DFT results

Crystal	Symmetry	System	Functional	Result	experiment
TiZrAs₂	No. 187	Sn on the As site (next to 6 Zr), 1-in-16 replacement	PBEsol	lattice parameter a 3.709 angstrom; length of lattice vector c 12.46 angstrom; average distance from the dopant site to its 6 nearest neighbors 2.857 angstrom; volume change per atom 1.306 %	-
silver subfluoride (Ag₂F)	No. 164	Na on the Ag site, 25% Na-doped	r²SCAN	lattice parameter a 3.037 angstrom; length of lattice vector c 5.712 angstrom; average distance from the dopant site to its 3 nearest neighbors 2.130 angstrom; volume change per atom 2.576 %	-
Sn2Si3Ge5	Cm	-	r²SCAN	lattice parameter a 7.061 angstrom; b lattice parameter 4.091 angstrom; length of lattice vector c 16.86 angstrom	-
Zr₂PbBaO₆	No. 25	-	r²SCAN	lattice parameter a 4.188 angstrom; b lattice parameter 8.370 angstrom; length of lattice vector c 4.221 angstrom; calculated density 6.990 g/cm^3; average nearest-neighbour interatomic distance 2.191 angstrom; mean nearest-neighbour (NN) distance of lead for a coordination number of 4 2.533 angstrom	-
AlInO₃	No. 1	-	r²SCAN	lattice parameter a 3.092 angstrom; b lattice parameter 6.205 angstrom; length of lattice vector c 6.402 angstrom	-
Ge₅Si₅C₂	No. 6	-	PBEsol	lattice parameter a 6.389 angstrom; b lattice parameter 3.650 angstrom; length of lattice vector c 9.172 angstrom	-
Ge₃Si₃N₈	No. 6	S on the N site (site 6 of 8), 1-in-16 replacement	PBEsol	lattice parameter a 8.068 angstrom; b lattice parameter 3.042 angstrom; length of lattice vector c 7.948 angstrom; average distance from the dopant site to its 3 nearest neighbors 2.187 angstrom; volume change per atom 4.603 %	-
ZnMgO₂	No. 156	Cu on the Zn site (site 1 of 2), 1-in-8 replacement	PBEsol	lattice parameter a 3.262 angstrom; length of lattice vector c 10.28 angstrom; average distance from the dopant site to its 4 nearest neighbors 1.983 angstrom; volume change per atom -0.189 %	-
Hf2TiVSi8	Cm	-	PBEsol	lattice parameter a 15.48 angstrom; b lattice parameter 3.576 angstrom; length of lattice vector c 7.166 angstrom; calculated density 6.427 g/cm^3; average nearest-neighbour interatomic distance 2.500 angstrom; conventional-cell β 117.6 °	-
YScN₂	No. 156	Ca on the Sc site (site 2 of 3), 1-in-9 replacement	PBE	lattice parameter a 3.356 angstrom; length of lattice vector c 16.39 angstrom; average distance from the dopant site to its 6 nearest neighbors 2.449 angstrom; volume change per atom 1.539 %	-
AlBiFe2O6	R3	Sn substituting for Bi, 1 in 4	PBEsol	lattice parameter a 5.178 angstrom; length of lattice vector c 13.80 angstrom; average distance from the dopant site to its 6 nearest neighbors 2.128 angstrom; volume change per atom -1.184 %	-
tantala	No. 59	Cl on the O site (site 3 of 3), 2.5% Cl-doped	PBEsol	lattice parameter a 3.852 angstrom; b lattice parameter 13.18 angstrom; length of lattice vector c 3.845 angstrom; average distance from the dopant site to its 2 nearest neighbors 2.454 angstrom; volume change per atom 1.141 %	-
NbTa₂C₃	No. 164	-	LDA	lattice parameter a 3.118 angstrom; length of lattice vector c 7.644 angstrom	-
Al₃ZnC₃	No. 160	-	PBEsol	lattice parameter a 3.379 angstrom; length of lattice vector c 24.75 angstrom; calculated density 3.711 g/cm^3; average nearest-neighbour interatomic distance 1.990 angstrom; shortest interatomic distance 1.969 angstrom	-
1T-tin diselenide	No. 164	-	PBE+D3(BJ)	lattice parameter a 3.847 angstrom; length of lattice vector c 5.976 angstrom	a = 3.811, c = 6.141 Å (diffraction)
tetragonal SrTiO3	I4/mcm	-	PBE	lattice parameter a 5.555 angstrom; length of lattice vector c 7.893 angstrom; calculated density 5.003 g/cm^3; average nearest-neighbour interatomic distance 2.111 angstrom; shortest interatomic distance 1.972 angstrom	a = 5.51, c = 7.798 Å (tetragonal, below 105 K); SrTiO3 (Pm-3m): density 5.1 g/cm³ (synthetic, specific gravity)
anti-ThCr2Si2-type BiCe₂O₂	No. 139	-	PBE	lattice parameter a 4.029 angstrom; length of lattice vector c 13.14 angstrom; calculated density 8.115 g/cm^3; average nearest-neighbour interatomic distance 2.581 angstrom; shortest interatomic distance 2.343 angstrom	a = 4.037, c = 13.746 Å (ThCr2Si2-type, powder, diffraction)
wurtzite H₄NF	-	-	r²SCAN	lattice parameter a 4.431 angstrom; length of lattice vector c 7.156 angstrom; calculated density 1.011 g/cm^3; average nearest-neighbour interatomic distance 1.144 angstrom; shortest interatomic distance 1.041 angstrom	a = 4.44 Å (hP4), density 1.01 g/cm³ (solid)
Al₂Ni₃Be	No. 65	-	PBE	lattice parameter a 4.017 angstrom; b lattice parameter 12.01 angstrom; length of lattice vector c 2.771 angstrom; calculated density 5.939 g/cm^3; average nearest-neighbour interatomic distance 2.365 angstrom; shortest interatomic distance 2.283 angstrom	-
Ge₅Si₉	No. 160	Sb on the Si site (site 6 of 9), 3.7% Sb-doped	PBE	lattice parameter a 3.956 angstrom; length of lattice vector c 67.70 angstrom; average distance from the dopant site to its 4 nearest neighbors 2.632 angstrom; volume change per atom 1.400 %	-
Ni₄GeSi₃	No. 6	-	PBEsol	lattice parameter a 5.175 angstrom; b lattice parameter 3.362 angstrom; length of lattice vector c 5.579 angstrom; calculated density 6.700 g/cm^3; average nearest-neighbour interatomic distance 2.278 angstrom; conventional-cell β 90.07 °	-
ilmenite-type zinc metatitanate	No. 148	-	r²SCAN	lattice parameter a 5.071 angstrom; length of lattice vector c 13.87 angstrom	a = 5.077, c = 13.92 Å (ecandrewsite (ilmenite type), powder)
cadmium sulphide	No. 164	-	PBE	lattice parameter a 3.883 angstrom; length of lattice vector c 6.478 angstrom	-
Sn₂GeSeTe₂	No. 156	In on the Sn site (6-fold site), 25% In-doped	PBE	lattice parameter a 4.306 angstrom; length of lattice vector c 10.94 angstrom; average distance from the dopant site to its 6 nearest neighbors 3.176 angstrom; volume change per atom -2.065 %	-